Cs2Sn2O3 (Pmmn, No. 59) / r2SCAN+rVV10 / atomic volume: 25.4 Å^3/atom; vs measured: Cs2Sn2O3 (Pnma): volume = 26.63 Å³/atom (diffraction)
LaAcAl2O6 (Fm-3m) / r2SCAN / atomic volume: 11.2 Å^3/atom
UCoNi2B2 (Cmmm, No. 65) / r2SCAN / atomic volume: 11.0 Å^3/atom
PtBeSi (F-43m, No. 216) / r2SCAN / atomic volume: 14.3 Å^3/atom